Eu5V3O7S6 (Pmmn): theory against experiment

Volume: calculated: r2SCAN 15.74 Å³/atom | measured: 15.28 Å³/atom (diffraction)